Calculated properties

crystal & space group & method & mean atomic volume [Å³/atom] & measured \\
\hline
Y2GeO4 & C2/m & PBEsol & 14.5 & - \\
rubidium stannate & Cmcm & r²SCAN & 19.1 & - \\
In2W3O12 & P213 & PBEsol & 19.9 & In2W3O12 (Pbcn): volume 18.38 Å³/atom (diffraction) \\
Ru3Rh2ZnSi4 & C2/m & r²SCAN & 12.6 & - \\
Ta3Mo8N18 & Amm2 & r²SCAN & 10.7 & - \\
BaPbTe2 & Fd-3m & r²SCAN & 39.4 & - \\
RaMn4FeGe2Sb & P4/mmm & r²SCAN & 20.6 & - \\
ThAgAsO & Cmme & r²SCAN & 19.5 & - \\